{"compound": "osmium monosilicide (OsSi)", "space_group": "Pm-3m", "experiment": "OsSi (P213): volume = 13.22 Å³/atom (diffraction)", "method": "DFT (PBE)", "V/N [Å^3/atom]": 13}
{"compound": "rocksalt zirconium nitride", "space_group": "Fm-3m", "system": "+1.2% biaxial strain in the (001) plane", "experiment": "unstrained ZrN (Fm-3m): volume = 11.99 Å³/atom (diffraction)", "method": "r2SCAN meta-GGA", "V/N [Å^3/atom]": 12}
{"compound": "CsCl-type LaCd", "space_group": "Pm-3m", "experiment": "volume = 29.66 Å³/atom (diffraction)", "method": "DFT (PBEsol)", "V/N [Å^3/atom]": 29}
{"compound": "palladium (Pd)", "experiment": "volume = 14.75 Å³/atom (diffraction)", "method": "r2SCAN meta-GGA", "V/N [Å^3/atom]": 15}
{"compound": "BaFe2P2", "space_group": "I4/mmm", "experiment": "volume = 18.35 Å³/atom (diffraction)", "method": "PET-OMAD-S (machine-learned potential)", "V/N [Å^3/atom]": 17}
{"compound": "InCu2Sn", "space_group": "P-6m2", "method": "DFT (PBEsol)", "V/N [Å^3/atom]": 18}
{"compound": "ordered Na1.5Li1.5Sb", "space_group": "P-6m2", "method": "BLYP+D3(BJ)", "V/N [Å^3/atom]": 22}
{"compound": "β-tin Si", "space_group": "I41/amd", "experiment": "Si (Fd-3m): volume = 20.02 Å³/atom (diffraction)", "method": "DFT (PBEsol)", "V/N [Å^3/atom]": 15}